First-principles data

r²SCAN+rVV10 predicts that triclinic IrTe2 (P-1) (remark: metallic, and in good metals electrons carry most of the heat) has a Pugh ratio (K/G) of 1.79, a compressional wave velocity of 3.26 km/s, a transverse acoustic velocity of 1.85 km/s, a Debye sound velocity v_D of 2.05 km/s, a Debye temperature (Θ_D) of 211 K and a κ_ph,min of 0.46 W m-1 K-1. Measurements on IrTe2 (C2/m) find a Debye temperature of 240 K (polycrystal, calorimetric, low-temperature specific heat).
r2SCAN meta-GGA predicts that Ag4Sb3S8 (R-3m) has a color coordinate L* of 62, a CIELAB a* of 1, a b* of -6 and a C*_ab of 6.
r2SCAN meta-GGA gives CsO2 (No. 12) an incompressibility of 20 GPa.
r2SCAN meta-GGA gives YScRuO6 (No. 163) a mean atomic volume of 12.6 A^3/atom.
r2SCAN meta-GGA predicts that Sr2Rh2Zn (Immm) has a color coordinate L* of 74, a CIELAB a* of 1, a b* of 3 and a C*_ab of 4.
r2SCAN meta-GGA gives KTl4F5 (I4/m) an avg. Bader charge (K) of 0.87 e, an avg. Bader charge (Tl) of 0.81 e and an avg. Bader charge (F) of -0.82 e.
r2SCAN meta-GGA gives Fe6NiP4 (No. 187) a nearest-neighbour bond length d(Fe–P) of 2.16 Å and a nearest-neighbour bond length d(Ni–P) of 2.53 Å.
r2SCAN meta-GGA gives Rb3Fe2H9 (No. 194) a total magnetic moment per atom of 0.00 μ_B/atom.
r²SCAN+U predicts that CdNp2F11 (No. 72) has a mean atomic volume of 16.5 A^3/atom.
r2SCAN meta-GGA predicts that Ir3Ge4 (Pnma) has a (ρλ)_max (worst transport axis) of 110 ×10⁻¹⁶ Ω m².
r2SCAN meta-GGA predicts that Cr2Ir3B5 (Imm2) has an elastic stiffness constant C44 of 211 GPa, an elastic stiffness constant C55 of 117 GPa and an elastic stiffness constant C66 of 146 GPa.
HSE06 hybrid DFT predicts that Ba3Sn4P6 (No. 11) has a theoretical band-gap energy of 1.27 eV.
r2SCAN meta-GGA gives Ba2AuZn3In4 (No. 115) a color coordinate L* of 80, a CIELAB a* of 2, a b* of 2 and a C*_ab of 3.
r²SCAN+rVV10 predicts that Ba2CrThTe7 (No. 62) has a total magnetic moment per atom of 0.00 μ_B/atom.
r2SCAN meta-GGA predicts that FrEuF3 (Pm-3m) has an interband imaginary permittivity ε″ at 3 eV of 0.29 and an interband imaginary permittivity ε″ at 5 eV of 0.10.
r²SCAN shifted to the HSE06 gap predicts that Na2MnUN4 (P2/m) has a n(589 nm, E ⊥ ab) of 2.55, a refractive index along the a axis at 589 nm of 3.81 and a refractive index at 589 nm for light polarized along b of 4.23.
r2SCAN meta-GGA gives RhGa2Al6 (P-62m) an interband imaginary permittivity ε″ at 3 eV of 26 and an interband imaginary permittivity ε″ at 5 eV of 5.1.
r2SCAN meta-GGA gives Co3Zn5 (Cmmm) a magnetic polarization J of 0.53 T and a spin polarization of the density of states at the Fermi level of 1 %.
r²SCAN+rVV10 predicts that TlYZnSe3 (No. 63) has an E_form of -1.32 eV/atom.
r2SCAN meta-GGA gives RbBaSiO3(OH) (No. 4) an average electron effective mass of 0.48 m0.
r²SCAN + spin-orbit coupling gives KBN2H6 (No. 4) a spin splitting ΔE_VB of 1 meV and a SOC-induced conduction-band spin splitting of 0.00 meV.
r2SCAN meta-GGA gives Co2Ni8Zn (C2/m) an average atomic basin volume of cobalt from Bader analysis of 10.4 Å^3, an average atomic basin volume of nickel from Bader analysis of 10.9 Å^3 and an average atomic basin volume of zinc from Bader analysis of 10.5 Å^3.
r²SCAN+rVV10 predicts that Ag2AuSnTe4 (No. 121) has an interband imaginary permittivity ε″ at 3 eV of 6.6 and an interband imaginary permittivity ε″ at 5 eV of 9.1.
r²SCAN+rVV10 predicts that K2YPaS4 (No. 10) has an Y 4d partial density of states at the Fermi level per eV per Y atom of 0.17, a Pa 6d partial density of states at the Fermi level per eV per Pa atom of 0.43, a Pa 5f partial density of states at the Fermi level per eV per Pa atom of 1.29 and a S 3p partial density of states at the Fermi level per eV per S atom of 0.025.